Computed values

## Pt₅Pd₅La₂ in Pmmm, orthorhombic
r2SCAN results
CIELAB lightness L*: 82
CIE a*: 0.00
colour coordinate b*: 2
CIELAB chroma: 2

## Sr2Pt3AuIn4 in P-4m2
r2SCAN results
hyperbolic bandwidth: 0.00 eV
mean ε2 over 800–2500 nm (interband only, no Drude term): 41

## Rb₂Na₄P₆O₁₈·6H₂O in P-1, triclinic
r2SCAN results
C24: 2.4 GPa
C25: -3.1 GPa
C26: -0.1 GPa
C34: -1.8 GPa
C35: -2.8 GPa
C36: -4.7 GPa

## Sr2Pd6AuGe in C2/m
r2SCAN results
4d-projected electron count per Pd site in the occupied bands: 9.5
occupied Pd 4d band centre relative to E_F: -2.60 eV
5d-projected electron count per Au site in the occupied bands: 9.7
occupied Au 5d band centre relative to E_F: -4.36 eV
4s-projected electron count per Ge site in the occupied bands: 1.5
occupied Ge 4s band centre relative to E_F: -9.22 eV

## CuAgBaBr₅ in C2/c, monoclinic
HSE06 results
theoretical band gap: 0.29 eV

## Sc₃Y₅S₈ in R-3m, rhombohedral
r2SCAN results
Bader volume averaged over Y sites: 15.0 Å3
Bader volume averaged over Sc sites: 11.2 Å3
Bader volume averaged over S sites: 26.1 Å3

## WTi₃ in P2₁/m, monoclinic
r2SCAN results
CIELAB lightness L*: 77
CIE a*: 1
colour coordinate b*: 2
CIELAB chroma: 2

## MoSb₄O₁₂ in I4/mmm, tetragonal
r²SCAN+U results
maximum local spin magnetic moment μ_spin within a sphere: 1.33 μB

## Y2Cr3O12 in Pba2
r2SCAN results
ΔE_hull: 0.0 meV per atom
cohesive energy (E_coh): 5.60 eV per atom
calculated density: 3.39 g cm⁻³

## AgGeF₆ in C2/m, monoclinic
r²SCAN+rVV10 results
average silver spin moment with its induced spin polarisation included: 1 μB

## NbLi₂Br₆ in R-3, rhombohedral
HSE06 results
theoretical band gap: 1.31 eV

## FeLi₃H₇ in Cm, monoclinic, 57Fe Mössbauer spectroscopy
r2SCAN results
isomer shift (IS) at the Fe site relative to α-Fe: -0.13 mm/s
ΔE_Q(Fe): -1.40 mm/s
V_zz(Fe): -8.40 ×10²¹ V/m²
η_Q(Fe): 0.06

## GaIn₂Pd₄La in R-3m, rhombohedral
r2SCAN results
ΔH_f: -0.69 eV per atom

## Bi₂La₄SbP in P2/m, monoclinic
r²SCAN+rVV10 results
remark: metallic, and in good metals electrons carry most of the heat
ratio of bulk to shear moduli (K/G): 1.72
compressional wave velocity: 3.88 km/s
transverse elastic wave velocity v_t: 2.22 km/s
mean sound velocity v_m: 2.47 km/s
Debye characteristic temperature: 228 K
minimum lattice thermal conductivity κ_min: 0.44 W/(m K)

## Ga₅Y₂ in C2/m, monoclinic
r2SCAN results
d_NN(Ga–Ga): 2.40 Å
Y–Ga nearest-neighbor distance: 3.01 Å

## PtPu in Cmcm, orthorhombic
r2SCAN results
Pu-site μ_spin magnitude (incl. SOC): 4.67 μB

## AgRb₂Cl₃ in Pnma, orthorhombic
r²SCAN+rVV10 results
mean net atomic charge of Rb from Bader analysis: 0.85 e
mean net atomic charge of Ag from Bader analysis: 0.53 e
mean net atomic charge of Cl from Bader analysis: -0.75 e

## Ti5Bi4 in I4/m
r2SCAN results
Bader volume averaged over Ti sites: 13.9 Å3
Bader volume averaged over Bi sites: 36.5 Å3

## La5B2O2N4 in C2/m
r2SCAN results
mean net atomic charge of La from Bader analysis: 1.74 e
mean net atomic charge of B from Bader analysis: 1.15 e
mean net atomic charge of O from Bader analysis: -1.46 e
mean net atomic charge of N from Bader analysis: -2.02 e

## MnZrAs in I4/mmm, tetragonal
r2SCAN results
ρ × λ (worst axis): 28.1 ×10⁻¹⁶ Ω m²

## CuRh₂Sc in P4/mmm, tetragonal
r2SCAN results
C11: 231 GPa
C12: 141 GPa
C13: 155 GPa
C33: 210 GPa
C44: 91.8 GPa
C66: 102 GPa

## C₆H₈NNaO₅ in Ima2, orthorhombic
r²SCAN+rVV10 results
bandgap pressure coefficient α_P: -51.2 meV/GPa
theoretical band gap volume deformation potential: 0.99 eV
theoretical direct-gap volume deformation potential a_V: 0.81 eV
B: 19.3 GPa

## RbZn₂BO₃Cl₂ in R32, rhombohedral
HSE06 results
theoretical smallest direct band-gap energy E_g,dir: 5.97 eV
theoretical band-gap energy (incl. SOC): 5.61 eV
expt.: optical gap = 6.26 eV (UV absorption)

## Pd2Cu3Zn in C2/m
r2SCAN results
mean net atomic charge of Pd from Bader analysis: -0.34 e
mean net atomic charge of Cu from Bader analysis: 0.07 e
mean net atomic charge of Zn from Bader analysis: 0.46 e